Computed values

r²SCAN predicts that Al2 Ga2 N3 P1 [#25] has a lattice constant a of 3.319 Å, a lattice constant b of 6.688 Å, a lattice constant c of 4.616 Å, a density of 4.318 g/cm³ and a mean distance to the nearest neighbour of 1.982 Å. r²SCAN gives BaPt$_3$Ge$_2$ (barium platinum germanide) [#191] a lattice constant a of 6.025 Å, a lattice constant c of 3.766 Å, a density of 12.17 g/cm³ and a mean distance to the nearest neighbour of 2.716 Å. r²SCAN predicts that Br1 Cs2 I1 O8 [#119] (+1.5% (001) biaxial strain) has a lattice constant a of 5.963 Å, a lattice constant c of 14.61 Å, a density of 3.840 g/cm³, a mean distance to the nearest neighbour of 1.936 Å, a shortest distance from I to its first shell of neighbours of 1.775 Å and a longest distance from I to its first shell of neighbours of 1.775 Å. r²SCAN gives Hg2 S1 Te3 Zn2 [#6] (under 2 GPa pressure) a lattice constant a of 7.403 Å, a lattice constant b of 4.283 Å, a lattice constant c of 7.556 Å, a density of 6.934 g/cm³, a mean distance to the nearest neighbour of 2.554 Å and a shortest distance from S to its first shell of neighbours of 2.386 Å. r²SCAN predicts that Y2Sc2Se3S [Pm] has a lattice constant a of 6.675 Å, a lattice constant b of 3.839 Å, a lattice constant c of 7.094 Å, a density of 5.165 g/cm³, a mean distance to the nearest neighbour of 2.680 Å and a β of the conventional cell of 108.4 °. r²SCAN gives CsCO3 [R-3c] a lattice constant a of 5.992 Å, a density of 2.702 g/cm³ and a mean distance to the nearest neighbour of 1.635 Å. Measurements on ScB2 (P6/mmm) find a = 3.148 Å (AlB2 type, X-ray powder diffraction) and a density of 3.67 g/cm³ (hexagonal). GGA-PBEsol predicts that AlB2-type ScB2 [P6/mmm] has a lattice constant a of 3.127 Å, a lattice constant c of 3.483 Å, a density of 3.749 g/cm³ and a mean distance to the nearest neighbour of 2.039 Å. r²SCAN predicts that the Ba-Au-Al compound BaAuAl$_6$ [#123] has a lattice constant a of 4.459 Å, a lattice constant c of 8.516 Å, a density of 4.866 g/cm³ and a mean distance to the nearest neighbour of 2.745 Å. GGA-PBEsol predicts that Cd4 S1 Se2 Te1 [#115] has a lattice constant a of 4.347 Å, a lattice constant c of 12.16 Å, a density of 5.546 g/cm³ and a mean distance to the nearest neighbour of 2.627 Å. r²SCAN gives Sr2TaNbF14 [Pm] (-1.5% biaxial strain in the (001) plane) a lattice constant a of 4.798 Å, a lattice constant b of 7.108 Å, a lattice constant c of 6.813 Å, a density of 5.128 g/cm³, a mean distance to the nearest neighbour of 2.011 Å and a shortest distance from Ta to its first shell of neighbours of 1.912 Å. r²SCAN predicts that ordered Si$_{0.5}$Ge$_{0.5}$ [#95] (+1.2% [001] uniaxial strain) has a lattice constant a of 5.530 Å, a lattice constant c of 5.613 Å, a density of 3.897 g/cm³, a mean distance to the nearest neighbour of 2.389 Å, a shortest distance from Ge to its first shell of neighbours of 2.406 Å and a longest distance from Ge to its first shell of neighbours of 2.443 Å. r²SCAN gives the Y-Zn-Sn compound YZnSn$_2$ [#129] (-1% (001) biaxial strain) a lattice constant a of 4.293 Å, a lattice constant c of 9.993 Å, a density of 7.064 g/cm³, a mean distance to the nearest neighbour of 2.930 Å, a shortest distance from Sn to its first shell of neighbours of 2.779 Å and a longest distance from Sn to its first shell of neighbours of 3.289 Å. r²SCAN gives the W-Ru-Ni compound WRuNi$_2$ [#65] a lattice constant a of 5.137 Å, a lattice constant b of 5.141 Å, a lattice constant c of 3.782 Å, a density of 13.38 g/cm³, a mean distance to the nearest neighbour of 2.568 Å and a mean distance from W to its 12 nearest neighbours of 2.605 Å. As measured, CaPd2Ge2 (I4/mmm) has a = 4.322, c = 9.967 Å (ThCr2Si2-type tetragonal, 300 K, powder XRD). r²SCAN gives CaPd$_2$Ge$_2$ (calcium palladium germanide) [#139] a lattice constant a of 4.287 Å, a lattice constant c of 10.19 Å, a density of 7.061 g/cm³ and a mean distance to the nearest neighbour of 2.659 Å. HSE gives ordered In$_{0.75}$Al$_{0.25}$As [#156] (+0.75% (0001) biaxial strain) a lattice constant a of 4.265 Å, a lattice constant c of 13.88 Å, a density of 5.097 g/cm³, a mean distance to the nearest neighbour of 2.580 Å, a shortest distance from As to its first shell of neighbours of 2.468 Å and a longest distance from As to its first shell of neighbours of 2.658 Å. HSE gives ordered In$_{0.25}$Ga$_{0.75}$P [#6] (under 1.5 GPa pressure) a lattice constant a of 6.437 Å, a lattice constant b of 3.900 Å, a lattice constant c of 6.781 Å, a density of 4.369 g/cm³, a mean distance to the nearest neighbour of 2.371 Å and a shortest distance from In to its first shell of neighbours of 2.481 Å.